Computed values

Measurements on Ga (Cmce) find a highest zone-centre phonon of 246 cm⁻¹ (Raman scattering). PBEsol predicts that Ga (Cmce) (remark: without LO-TO splitting) has a highest Γ-point phonon frequency of 236 cm-1. LDA gives fluorite-type LaH2 (remark: without LO-TO splitting) a highest Γ-point phonon frequency of 983 cm-1. PBEsol predicts that rocksalt TiC (pressure: 6 GPa) (remark: without LO-TO splitting) has a highest Γ-point phonon frequency of 562 cm-1. MACE-MPA-0 (machine-learned potential) gives hexagonal Li2CGe (P63/mmc) (remark: without LO-TO splitting) a highest Γ-point phonon frequency of 567 cm-1. PBEsol predicts that δ-NbH2 (+2.4% [001] uniaxial strain) (remark: without LO-TO splitting) has a highest Γ-point phonon frequency of 1286 cm-1. MACE-MPA-0 (machine-learned potential) gives alpha′-Ag3In (Pm-3m) (biaxially strained by -1% in the (001) plane) (remark: without LO-TO splitting) a highest Γ-point phonon frequency of 136 cm-1. SevenNet-l3i5 (machine-learned potential) predicts that tetragonal Pt2CuAl (I-4m2) (remark: without LO-TO splitting) has a highest Γ-point phonon frequency of 229 cm-1. PET-OMAD-S (machine-learned potential) predicts that Cd2AuSn (F-43m) (remark: without LO-TO splitting) has a highest Γ-point phonon frequency of 106 cm-1. PET-OMAD-S (machine-learned potential) gives 1T-PdTe2 (pressure: 2 GPa) (remark: without LO-TO splitting) a highest Γ-point phonon frequency of 186 cm-1. PBEsol predicts that tetragonal Ga2AlAs2Sb (I-4m2) (remark: without LO-TO splitting) has a highest Γ-point phonon frequency of 354 cm-1. In the lab, LiZnP (F-43m) shows a highest zone-centre phonon of 363 cm⁻¹ (Raman scattering). r²SCAN gives LiZnP (F-43m) (remark: without LO-TO splitting) a highest Γ-point phonon frequency of 377 cm-1. PET-OMAD-S (machine-learned potential) predicts that cubic HfMo2 (Fd-3m) (remark: without LO-TO splitting) has a highest Γ-point phonon frequency of 330 cm-1.